formula & symmetry & case & theory & result & experimental value \\
\hline
Ta3W6Mo2 & C2/m & - & DFT-LDA & density of states within about 0.4 eV of the Fermi level 0.446 states/eV per atom & - \\
strontium magnesium silicide (SrMgSi) & Pnma & -2% uniaxial deformation along [100] & r2SCAN meta-GGA & energy relative to the unstrained cell 3.275 meV/atom; uniaxial stress, positive in tension -2.042 GPa & - \\
aluminum gallium oxide (AlGaO3) & C2/c & biaxial ε∥ = +1.6%, (001) plane & HSE06 hybrid DFT & calculated smallest direct gap 4.912 eV & AlGaO3 (alloy, R-3c): band gap = 6.45 eV (film, XPS energy-loss onset) \\
Ge5SnSe4Te2 & Pmm2 & - & PET-OMAD-S (machine-learned potential) & volume 23.7 Å³/atom & - \\